Computed values

We ran GGA-PBEsol on BaSiCl6 (Fm-3m, No. 225) and found that its formation energy from the elements is -1.55 eV per atom.
We ran GGA-PBEsol on calcium lead selenide (Ca3PbSe4) (Pmmm, No. 47) and found that its formation energy from the elements is -1.66 eV per atom.
We ran LDA on cesium gallium telluride (CsGaTe2) (P4_2/m, No. 84) and found that its formation energy from the elements is -0.64 eV per atom.
When magnesium palladium telluride (MgPdTe) (F-43m, No. 216) is calculated with MS2 (remark: doubtful: it includes the strain energy of another functional's geometry), the formation energy from the elements is -0.70 eV per atom.
When TiV2TaC4 (Pmm2) is calculated with HSE, the formation energy from the elements is -0.71 eV per atom.
We ran OFR2 on intermetallic ScPd4InGa2 (P4/mmm, No. 123) and found that its formation energy from the elements is -0.67 eV per atom.
We ran r²SCAN on lanthanum iron aluminum oxide (La2FeAlO6) (I4/m, No. 87) (remark: not the ground state) and found that its formation energy from the elements is -3.18 eV per atom.
We ran rSCAN on CoPtNiAl3 (P4mm) (remark: doubtful: it includes the strain energy of another functional's geometry) and found that its formation energy from the elements is -0.73 eV per atom.
When ordered CsCuTe0.25Se0.75 (Cm, No. 8) is calculated with MS-B86bl (remark: doubtful: it includes the strain energy of another functional's geometry), the formation energy from the elements is -0.70 eV per atom.
We ran BEEF-vdW on ordered CdS0.25Se0.5Te0.25 (Amm2, No. 38) and found that its formation energy from the elements is -0.57 eV per atom.
When MoTiCN (P4mm, No. 99) is calculated with MACE-MPA-0 (machine-learned potential), the formation energy from the elements is -0.77 eV per atom.
When intermetallic TaPd6Al (P4/mmm, No. 123) is calculated with LDA, the formation energy from the elements is -0.64 eV per atom.
We ran r²SCAN on magnesium zinc oxide (MgZn5O6) (P31m, No. 157) and found that its formation energy from the elements is -1.87 eV per atom.
When CaSb2 (P21/m) is calculated with AM05 (remark: doubtful: it includes the strain energy of another functional's geometry), the formation energy from the elements is -0.64 eV per atom.
We ran r²SCAN on pyrochlore Hf2Y2O7 (Fd-3m, No. 227) and found that its formation energy from the elements is -3.84 eV per atom.
When MnSrCs2I5Br (I4mm, No. 107) is calculated with GGA-PBEsol, the formation energy from the elements is -1.46 eV per atom.
When intermetallic FeCo2Zn (Fm-3m, No. 225) is calculated with PET-OMat-S (machine-learned potential), the formation energy from the elements is -0.06 eV per atom.
We ran GGA-PBEsol on intermetallic CoPt (R-3m, No. 166) and found that its formation energy from the elements is 0.01 eV per atom. In experiments on CoPt (P4/mmm), the formation enthalpy is -25 kJ/mol (thermochemical compilation).
We ran GGA-PBEsol on ordered NaBeP0.5As0.5 (P-6m2, No. 187) and found that its formation energy from the elements is -0.41 eV per atom.
We ran r²SCAN+SOC on thallium cadmium bismuth chloride (TlCdBiCl6) (P312, No. 149) and found that its formation energy from the elements is -1.18 eV per atom.
We ran r²SCAN on Ga2AlB2P5 (Cm) and found that its formation energy from the elements is -0.37 eV per atom.
When WTaCN (P-6m2, No. 187) is calculated with r²SCAN, the formation energy from the elements is -0.62 eV per atom.
We ran GGA-PBEsol on intermetallic Ti3PtZn2 (P-3m1, No. 164) and found that its formation energy from the elements is -0.40 eV per atom.
We ran PET-OMat-S (machine-learned potential) on intermetallic Ir2NiAg2 (R-3m, No. 166) and found that its formation energy from the elements is 0.24 eV per atom.